First-principles data

crystal; space group; expt.; method; remark; result
orthorhombic AlIn₃P₂AsSb; Pmm2; -; PET-OMat-S (machine-learned potential); -; "modulus of rigidity (Hill average) 28.60 GPa; isotropic Young's modulus in the Voigt–Reuss–Hill (VRH) scheme 72.71 GPa; highest phonon frequency at q = 0 for the cell used in the calculation 371.4 1/cm; ΔH_mix relative to In₄P₂AsSb (Pmm2) and Al₄P₂AsSb (Pmm2) 7.423 meV/atom; ν (Hill average) 0.271; HV (empirical estimate) 4.319 GPa"
β-HgS; -; C11 = 81.3 GPa (β, 300 K), C12 = 62.2 GPa (cubic), C44 = 26.4 GPa (cubic); AM05; doubtful; "modulus of rigidity (Hill average) 13.84 GPa; isotropic Young's modulus in the Voigt–Reuss–Hill (VRH) scheme 38.45 GPa; second-order elastic constant C11 66.46 GPa; second-order elastic constant C12 53.47 GPa; second-order elastic constant C44 22.83 GPa; ν (Hill average) 0.389"
IrPtSi2; P21/m; -; PET-OMat-S (machine-learned potential); -; "modulus of rigidity (Hill average) 88.14 GPa; isotropic Young's modulus in the Voigt–Reuss–Hill (VRH) scheme 230.1 GPa; ν (Hill average) 0.305"
B2 AlCo; Pm-3m; Young's modulus = 294 GPa (B2); GGA-PBE; -; "modulus of rigidity (Hill average) 112.5 GPa; isotropic Young's modulus in the Voigt–Reuss–Hill (VRH) scheme 279.3 GPa; second-order elastic constant C11 290.0 GPa; second-order elastic constant C12 124.5 GPa; second-order elastic constant C44 138.3 GPa; ν (Hill average) 0.241"
tetragonal PtCdPb; P4/nmm; -; SevenNet-l3i5 (machine-learned potential); -; "modulus of rigidity (Hill average) 15.91 GPa; isotropic Young's modulus in the Voigt–Reuss–Hill (VRH) scheme 44.46 GPa; second-order elastic constant C11 91.99 GPa; second-order elastic constant C12 67.61 GPa; second-order elastic constant C13 59.02 GPa; second-order elastic constant C33 92.66 GPa"
LiGaO2; P4/mmm; -; MACE-MPA-0 (machine-learned potential); -; "modulus of rigidity (Hill average) 116.2 GPa; isotropic Young's modulus in the Voigt–Reuss–Hill (VRH) scheme 284.2 GPa; second-order elastic constant C11 292.7 GPa; second-order elastic constant C12 76.67 GPa; second-order elastic constant C13 96.07 GPa; second-order elastic constant C33 454.6 GPa"
cubic perovskite CsNbO₃; -; -; r²SCAN; -; "modulus of rigidity (Hill average) 122.6 GPa; isotropic Young's modulus in the Voigt–Reuss–Hill (VRH) scheme 300.3 GPa; second-order elastic constant C11 350.0 GPa; second-order elastic constant C12 98.00 GPa; second-order elastic constant C44 120.3 GPa; ν (Hill average) 0.225"
BaSrAu10; P6/mmm; -; PET-OMat-S (machine-learned potential); -; "modulus of rigidity (Hill average) 18.44 GPa; isotropic Young's modulus in the Voigt–Reuss–Hill (VRH) scheme 51.41 GPa; second-order elastic constant C11 95.43 GPa; second-order elastic constant C12 59.05 GPa; second-order elastic constant C13 81.75 GPa; second-order elastic constant C33 133.1 GPa"
cubic Ga₄As₃P; P4̄3m; -; PBE+D3(BJ); -; "modulus of rigidity (Hill average) 43.46 GPa; isotropic Young's modulus in the Voigt–Reuss–Hill (VRH) scheme 108.9 GPa; highest phonon frequency at q = 0 for the cell used in the calculation 346.4 1/cm; ΔH_mix relative to GaAs (F4̄3m) and GaP (F4̄3m) 5.473 meV/atom; ν (Hill average) 0.253; HV (empirical estimate) 6.562 GPa"
In2Ga3As2N3; C2; -; PET-MAD-S 1.6 (machine-learned potential); -; "modulus of rigidity (Hill average) 55.36 GPa; isotropic Young's modulus in the Voigt–Reuss–Hill (VRH) scheme 141.7 GPa; highest phonon frequency at q = 0 for the cell used in the calculation 573.3 1/cm; ΔH_mix relative to In₂Ga₃As₅ (C2) and In₂Ga₃N₅ (C2) 154.2 meV/atom; ν (Hill average) 0.280; HV (empirical estimate) 8.359 GPa"
rhombohedral In₅PAs₄; R3m; -; SevenNet-l3i5 (machine-learned potential); -; "modulus of rigidity (Hill average) 23.29 GPa; isotropic Young's modulus in the Voigt–Reuss–Hill (VRH) scheme 60.44 GPa; second-order elastic constant C11 83.19 GPa; second-order elastic constant C12 34.54 GPa; second-order elastic constant C13 30.89 GPa; second-order elastic constant C33 88.94 GPa"
tetragonal Pb₂TeS; P4/mmm; -; PET-OMAD-S (machine-learned potential); -; "modulus of rigidity (Hill average) 22.80 GPa; isotropic Young's modulus in the Voigt–Reuss–Hill (VRH) scheme 58.91 GPa; ΔH_mix relative to PbS (Fm3̄m) and PbTe (Fm3̄m) 78.69 meV/atom; ν (Hill average) 0.292; isotropic aggregate VP 3.123 km/s; shear sound speed (polycrystalline) 1.693 km/s"
monoclinic Bi₂Sb₂STeSe₄; Pm; -; PET-OMAD-S+D3(BJ) (machine-learned potential); -; "modulus of rigidity (Hill average) 20.22 GPa; isotropic Young's modulus in the Voigt–Reuss–Hill (VRH) scheme 52.64 GPa; highest phonon frequency at q = 0 for the cell used in the calculation 231.0 1/cm; ΔH_mix relative to Bi₂Sb₂STe₅ (Pm) and Bi₂Sb₂SSe₅ (Pm) -3.615 meV/atom"
zinc-blende GaSb; F-43m; shear modulus = 34.2 GPa (isotropic average of measured elastic constants), Young's modulus = 88 GPa (zincblende, isotropic polycrystal average), C11 = 88.5 GPa (ZnS type, single crystal, adiabatic), C12 = 40.4 GPa (cubic, 298 K), C44 = 43.24 GPa (single crystal, 293 K, ultrasonic), Poisson's ratio = 0.3 (sphalerite); GGA-PBEsol; -; "modulus of rigidity (Hill average) 26.79 GPa; isotropic Young's modulus in the Voigt–Reuss–Hill (VRH) scheme 67.93 GPa; second-order elastic constant C11 76.17 GPa; second-order elastic constant C12 34.98 GPa; second-order elastic constant C44 31.95 GPa; ν (Hill average) 0.268"
orthorhombic ZrSnS₄; Imma; -; GGA-PBE; -; "modulus of rigidity (Hill average) 22.30 GPa; isotropic Young's modulus in the Voigt–Reuss–Hill (VRH) scheme 55.47 GPa"
Li2VAlO4; Pmmn; -; GGA-PBEsol; -; "modulus of rigidity (Hill average) 53.23 GPa; isotropic Young's modulus in the Voigt–Reuss–Hill (VRH) scheme 139.3 GPa; largest on-site spin moment 1.383 μB"
orthorhombic RuNi₃; Pmmn; -; PET-OMat-S (machine-learned potential); -; "modulus of rigidity (Hill average) 80.93 GPa; isotropic Young's modulus in the Voigt–Reuss–Hill (VRH) scheme 212.3 GPa"
cubic Li₄AlGa₃C₄; P4̄3m; -; PET-OMAD-S (machine-learned potential); -; "modulus of rigidity (Hill average) 120.2 GPa; isotropic Young's modulus in the Voigt–Reuss–Hill (VRH) scheme 275.9 GPa; highest phonon frequency at q = 0 for the cell used in the calculation 616.2 1/cm; ΔH_mix relative to LiGaC (F4̄3m) and LiAlC (F4̄3m) 0.209 meV/atom; ν (Hill average) 0.148; isotropic aggregate VP 8.196 km/s"
orthorhombic YSc₂N₃; Immm; -; PET-OMat-S (machine-learned potential); -; "modulus of rigidity (Hill average) 133.8 GPa; isotropic Young's modulus in the Voigt–Reuss–Hill (VRH) scheme 319.7 GPa"
hexagonal CsNiCl₃; P6₃/mmc; C11 = 37.7 GPa (295 K, Brillouin scattering), C13 = 10 GPa (295 K, ultrasonic phase comparison), C33 = 62.5 GPa (295 K, ultrasonic phase comparison); GGA-PBE; -; "modulus of rigidity (Hill average) 6.60 GPa; isotropic Young's modulus in the Voigt–Reuss–Hill (VRH) scheme 17.23 GPa; second-order elastic constant C11 23.84 GPa; second-order elastic constant C12 8.70 GPa; second-order elastic constant C13 5.91 GPa; second-order elastic constant C33 48.58 GPa"
tetragonal HfZrNbN₃; I4mm; -; PET-OMat-S (machine-learned potential); -; "modulus of rigidity (Hill average) 125.6 GPa; isotropic Young's modulus in the Voigt–Reuss–Hill (VRH) scheme 324.6 GPa; second-order elastic constant C11 446.5 GPa; second-order elastic constant C12 242.8 GPa; second-order elastic constant C13 114.6 GPa; second-order elastic constant C33 513.6 GPa"
cubic Cs₂MnHgF₆; Fm3̄m; -; GGA-PBEsol; doubtful; "modulus of rigidity (Hill average) 6.02 GPa; isotropic Young's modulus in the Voigt–Reuss–Hill (VRH) scheme 16.32 GPa; second-order elastic constant C11 40.98 GPa; second-order elastic constant C12 7.89 GPa; second-order elastic constant C44 2.56 GPa; ν (Hill average) 0.356"
rhombohedral ScBi₂AlO₆; R3; -; MACE-MPA-0+D3(BJ) (machine-learned potential); -; "modulus of rigidity (Hill average) 58.91 GPa; isotropic Young's modulus in the Voigt–Reuss–Hill (VRH) scheme 150.4 GPa; second-order elastic constant C11 235.0 GPa; second-order elastic constant C12 112.5 GPa; second-order elastic constant C13 48.21 GPa; second-order elastic constant C33 162.4 GPa"
InGaAlAs3; Imm2; -; GGA-PBE; -; "modulus of rigidity (Hill average) 33.94 GPa; isotropic Young's modulus in the Voigt–Reuss–Hill (VRH) scheme 85.26 GPa"
monoclinic B₂PN; Cm; -; SevenNet-0+D3(BJ) (machine-learned potential); -; "modulus of rigidity (Hill average) 84.88 GPa; isotropic Young's modulus in the Voigt–Reuss–Hill (VRH) scheme 214.2 GPa; highest phonon frequency at q = 0 for the cell used in the calculation 972.5 1/cm; ΔH_mix relative to BN (P63mc) and BP (P63mc) 527.2 meV/atom; ν (Hill average) 0.262; HV (empirical estimate) 12.82 GPa"
orthorhombic Zn₅Se₃Te₂; Imm2; -; PET-MAD-S 1.6 (machine-learned potential); -; "modulus of rigidity (Hill average) 27.42 GPa; isotropic Young's modulus in the Voigt–Reuss–Hill (VRH) scheme 70.36 GPa; ν (Hill average) 0.283; isotropic aggregate VP 4.075 km/s; shear sound speed (polycrystalline) 2.242 km/s; Debye temperature ΘD from the average sound velocity 254.7 K"
trigonal Cd₆Te₅Se; P31m; -; PET-OMat-S+D3(BJ) (machine-learned potential); -; "modulus of rigidity (Hill average) 12.25 GPa; isotropic Young's modulus in the Voigt–Reuss–Hill (VRH) scheme 33.40 GPa; second-order elastic constant C11 57.94 GPa; second-order elastic constant C12 35.51 GPa; second-order elastic constant C13 27.39 GPa; second-order elastic constant C33 69.74 GPa"
monoclinic CdHgZnTe₃; Cm; -; MACE-MPA-0 (machine-learned potential); -; "modulus of rigidity (Hill average) 14.98 GPa; isotropic Young's modulus in the Voigt–Reuss–Hill (VRH) scheme 39.62 GPa; ν (Hill average) 0.323; isotropic aggregate VP 3.054 km/s; shear sound speed (polycrystalline) 1.563 km/s; Debye temperature ΘD from the average sound velocity 160.3 K"
rock-salt MgSe; -; -; SevenNet-0 (machine-learned potential); -; "modulus of rigidity (Hill average) 32.31 GPa; isotropic Young's modulus in the Voigt–Reuss–Hill (VRH) scheme 83.59 GPa; second-order elastic constant C11 104.9 GPa; second-order elastic constant C12 48.81 GPa; second-order elastic constant C44 35.50 GPa; ν (Hill average) 0.294"
trigonal SnGe₂SeTe₂; P3m1; -; PET-OMAD-S (machine-learned potential); -; "modulus of rigidity (Hill average) 24.83 GPa; isotropic Young's modulus in the Voigt–Reuss–Hill (VRH) scheme 61.70 GPa; second-order elastic constant C11 80.42 GPa; second-order elastic constant C12 20.97 GPa; second-order elastic constant C13 27.91 GPa; second-order elastic constant C33 50.62 GPa"
cubic ScIn₃N₄; Pm3̄m; -; r²SCAN; -; "modulus of rigidity (Hill average) 114.6 GPa; isotropic Young's modulus in the Voigt–Reuss–Hill (VRH) scheme 286.7 GPa; ΔH_mix relative to InN (Fm3̄m) and ScN (Fm3̄m) 46.27 meV/atom; ν (Hill average) 0.251; isotropic aggregate VP 6.802 km/s; shear sound speed (polycrystalline) 3.921 km/s"
orthorhombic Cu₆AlSn; Pmm2; -; PET-MAD-S 1.6 (machine-learned potential); -; "modulus of rigidity (Hill average) 51.01 GPa; isotropic Young's modulus in the Voigt–Reuss–Hill (VRH) scheme 134.2 GPa; highest phonon frequency at q = 0 for the cell used in the calculation 292.1 1/cm; ΔH_mix relative to Cu₃Sn (Pmmn) and Cu₃Al (Pmmn) 13.51 meV/atom"